Computed values

| Compound | Symmetry | System | measured | Theory | Remark | Result |
|---|---|---|---|---|---|---|
| CrMoW₂N₄ | P3̄m1 | - | - | DFT-LDA | doubtful: the average over energy may be far from the value at the Fermi level itself, and can even change the other way | density of states within about 0.2 eV of the Fermi level 0.480 states/eV per atom |
| Al₃Cu₃Ag₂ | C2/m | - | - | DFT (PBEsol) | - | density of states within about 0.2 eV of the Fermi level 0.224 states/eV per atom |
| Pt₄Si₃Ge | Pm | +3% biaxial strain in the (001) plane | - | revTPSS | - | density of states within about 0.2 eV of the Fermi level 0.257 states/eV per atom |
| ReSnS₄ | P2/m | on the lattice of SnReSe4 | - | DFT-LDA | - | density of states within about 0.2 eV of the Fermi level 0.719 states/eV per atom; spin polarisation near the Fermi level 17.44 %; largest spin moment on one atom 0.508 μB |
| SnIn | P6₃/mmc | +0.5% biaxial strain in the (11-20) plane | - | DFT-LDA | doubtful | density of states within about 0.2 eV of the Fermi level 0.549 states/eV per atom; mean Fermi velocity 10.78 10⁵ m/s |
| YPb3 | Pm-3m | - | - | DFT (PBE) | doubtful | density of states within about 0.2 eV of the Fermi level 0.572 states/eV per atom; mean Fermi velocity 5.785 10⁵ m/s |
| rock-salt CrN | Fm-3m | - | ordered moment 2.4 μB (for Cr, in the orthorhombic phase below the Néel point, by neutron diffraction) | revPBE | not the ground state | density of states within about 0.2 eV of the Fermi level 1.154 states/eV per atom; mean Fermi velocity 2.235 10⁵ m/s; spin polarisation near the Fermi level 71.05 %; largest spin moment on one atom 2.200 μB |
| Sn₂Au₃Cu₃ | P6̄m2 | +1.6% biaxial strain in the (10-10) plane | - | PW91 | - | density of states within about 0.2 eV of the Fermi level 0.271 states/eV per atom |